PBEsol gives V$_2$Ir$_3$Zn intermetallic in P4/mmm a volume per atom of 13.5 Å3/atom.

r2SCAN gives CrPd$_3$As$_2$ (chromium palladium arsenide) in Ibam a volume per atom of 15.7 Å3/atom.

MS0 gives BaAg2TlSe4 in I-42m a volume per atom of 27.8 Å3/atom.

As measured, unstrained BaNiO2 (Cmcm) has a volume of 15.58 Å³/atom (diffraction). rigid-ion Morse (force field) gives BaNiO2 in Cmcm (+1.6% biaxial strain in the (100) plane) (remark: doubtful: it relaxed to a cell whose proportions differ from the given one's by over 8%) a volume per atom of 17.7 Å3/atom.

PBEsol predicts that CuIn$_4$ intermetallic in Im$\bar{3}$m has a volume per atom of 23.5 Å3/atom.

LDA gives HfPd2Cu in P4/mmm a volume per atom of 14.7 Å3/atom.

r2SCAN gives YGe (yttrium germanide) in P6$_3$/mmc (hexagonal wurtzite as starting point) a volume per atom of 31.7 Å3/atom.

HSE06 predicts that Br$_5$ClCs$_2$Zr in I4mm has a volume per atom of 37.8 Å3/atom.